When CuAl₃As₂Se₂ (#115) is calculated with PET-OMAD-S (machine-learned potential), the volume is 22.0 Å³/atom.

When Zn₃CdSe₄ (#38) is calculated with WC, the volume is 25.0 Å³/atom.

We ran r2SCAN on YAgGe₂S₄ (#10) and found that its volume is 20.7 Å³/atom.

We ran mBEEF on WRuIrCo (#47) and found that its volume is 13.0 Å³/atom.

Experimentally, unstrained WS2 (P63/mmc) has a volume of 17.68 Å³/atom (diffraction). We ran PET-OMAD-S+D3(BJ) (machine-learned potential) on 2H-tungsten disulfide (#194) (-1% (0001) biaxial strain) and found that its volume is 16.3 Å³/atom.

We ran PBEsol on In₆AlAs₆Sb (#160) and found that its volume is 28.3 Å³/atom.

When NiAg₈ (#139) is calculated with MACE-MPA-0 (machine-learned potential), the volume is 17.2 Å³/atom.

When GeSi₃ (#156) (+1.2% (0001) biaxial strain) is calculated with GFN1-xTB (tight binding), the volume is 23.0 Å³/atom.

When HgSe (F-43m) is measured, the volume is 27.98 Å³/atom (diffraction). We ran MS0 on mercury selenide (#136) and found that its volume is 30.8 Å³/atom.

In experiments on SiP (Cmc21), the volume is 20.64 Å³/atom (293 K, diffraction). We ran optB88-vdW on SiP (C2/m) and found that its volume is 20.8 Å³/atom.

When Ti₆Mn₄CoPd (#139) is calculated with r2SCAN, the volume is 13.4 Å³/atom.

We ran LDA on Ba₂Au (#38) and found that its volume is 39.3 Å³/atom.

We ran PET-OMAD-S (machine-learned potential) on Ga2PAs (P21/m) and found that its volume is 21.6 Å³/atom.

When YHfRu₂ (#123) is calculated with r2SCAN, the volume is 18.1 Å³/atom.

We ran PET-OMAD-S (machine-learned potential) on MoNbCu₃Al₃ (#99) and found that its volume is 14.0 Å³/atom.

We ran PET-OMat-S (machine-learned potential) on SrCaSSe (#160) and found that its volume is 27.2 Å³/atom.